Computed values

Crystal; Symmetry; System; Functional; Remark; Result; experiment
RaAg2SiS4; I-42m, No. 121; -; PET-MAD-S 1.6 (machine-learned potential); -; lowest q = 0 optical phonon frequency ν_opt (minus sign if imaginary) 34.54 1/cm; -
cubic double perovskite TaScBa2O6; -; -; RS-DDH; -; theoretical electronic band gap 5.2 eV; band gap 4.66 eV (powder, diffuse reflectance)
YLa3C8; Immm, No. 71; -; vdW-DF2; -; electronic density of states near the Fermi level (within about 0.4 eV) 0.344 states/eV per atom; -
HgAcO6I; P312, No. 149; under biaxial strain of +2% in the (10-10) plane; r²SCAN; -; "strain energy 4.432 meV per atom; ⟨σ∥⟩ (tension positive) 2.244 GPa"; -
CdZnMgSe2Te; Cm, No. 8; -; r²SCAN; -; atomic volume 28 Å^3/atom; -
RuSr2H6; Fm-3m, No. 225; under biaxial strain of +1% in the (001) plane; r²SCAN; -; "lowest q = 0 optical phonon frequency ν_opt (minus sign if imaginary) 131.6 1/cm; relative permittivity εr (electronic contribution, averaged over directions) 3.978; directionally averaged long-wavelength refractive index 1.994; birefringence Δn (ne − no) -0.004"; -
AuPdO2; P2/m, No. 10; -; PBEsol+DMFT; -; "largest long-lived d-shell local moment in the paramagnetic state 0.041 Bohr magnetons; largest instantaneous d-shell magnetic moment 0.860 Bohr magnetons; QP mass enhancement 1.045"; -
SnSc2; I4/mmm, No. 139; -; LDA; -; formation energy per atom -0.5 eV atom⁻¹; -
KNa2N9; C2/m; -; rev-vdW-DF2; doubtful; effective mass of electrons 1.25 mₑ; -
AlBN2; Pm, No. 6; external pressure of 2.5 GPa; r2SCAN+rVV10; -; "lowest q = 0 optical phonon frequency ν_opt (minus sign if imaginary) 289.4 1/cm; orientation-averaged phonon thermal conductivity at 300 K 80.45 W/m·K; κl,avg (300 K, no isotope scattering) 81.46 W/m·K"; -
Cu4LaSrSi4; Cmmm, No. 65; -; PET-OMAD-S (machine-learned potential); -; K0 96 GPa; -
Al2Zn2Y; I4/mmm, No. 139; -; MS-PBEl; -; electronic density of states near the Fermi level (within about 0.2 eV) 0.261 states/eV per atom; -
GeSc2Te4; R-3m; +1.5% biaxial strain in the (0001) plane, other dimensions held; rVV10; -; "strain energy 3.765 meV per atom; ⟨σ∥⟩ (tension positive) 1.290 GPa"; -
Cd4S3Se; Cm; -; HSE06; -; atomic volume 26 Å^3/atom; -
In2Al3P2As3; R3m; -; PET-MAD-S 1.6 (machine-learned potential); -; K0 66 GPa; -
Sn3P4; P-43m, No. 215; -; mTASK; -; theoretical minimum direct band gap 1.560 eV; -
ordered Ta0.5Nb1.5Ni; Amm2, No. 38; under biaxial strain of -2.4% in the (100) plane; HISS; -; "electronic density of states near the Fermi level (within about 0.2 eV) 0.607 states/eV per atom; strain energy 8.982 meV per atom; ⟨σ∥⟩ (tension positive) -3.227 GPa"; -
BaInAlGe2; P3m1; -; rev-vdW-DF2; -; atomic volume 28 Å^3/atom; -
ordered Sn0.5Ge0.5; P-6m2, No. 187; ε_[0001] = -1.5%, uniaxial; MS0; -; electronic density of states near the Fermi level (within about 0.2 eV) 0.035 states/eV per atom; -
CaTiAu2Ge; I-4m2; -; GGA-PBEsol; -; lowest q = 0 optical phonon frequency ν_opt (minus sign if imaginary) 62.65 1/cm; -
In3Rh2; P-3m1, No. 164; external pressure of 8 GPa; HSE06; -; atomic volume 18 Å^3/atom; -
HfV4W; F-43m; -; GGA-PBEsol; -; lowest q = 0 optical phonon frequency ν_opt (minus sign if imaginary) 145.4 1/cm; -
ordered In0.6Al0.4P; R3m, No. 160; -; DD-r2SCANH; -; theoretical electronic band gap 2.1 eV; In0.6Al0.4P (alloy, P63mc): band gap 2.23 eV (nanostructure, 300 K, photoluminescence)
IrNaS2; P6_3/mmc, No. 194; -; TPSS; -; effective mass of electrons 0.37 mₑ; -
Ga3Ir3TiHf2Mg3; Imm2, No. 44; under biaxial strain of +1.2% in the (001) plane; r²SCAN; -; atomic volume 16 Å^3/atom; -
BiScSe3; P2_1/m, No. 11; -; GGA-PBEsol; -; theoretical minimum direct band gap 1.029 eV; -
Sc2Zn; I4/mmm; -; GGA-PBEsol; -; ΘD (elastic) 379.7 K; -
Al2O3; C2/m, No. 12; with the lattice vectors of Ga2O3; r²SCAN; -; theoretical electronic band gap 4.6 eV; unstrained Al2O3 (θ, C2/m): band gap 7.4 eV
Al3Pd2Fe; P-3m1, No. 164; -; HISS; not the ground state; "electronic density of states near the Fermi level (within about 0.4 eV) 0.212 states/eV per atom; spin polarization near the Fermi level -8.50 %; max. atomic spin moment ms 2.783 Bohr magnetons"; -
NbNa3Se4; I-43m, No. 217; -; GGA-PBEsol; -; K0 23 GPa; -
ZnBeTeSe; Cc, No. 9; -; HSE06; -; atomic volume 23 Å^3/atom; -
HfW2C2; C2/m; -; r²SCAN; -; electronic density of states near the Fermi level (within about 0.4 eV) 0.407 states/eV per atom; -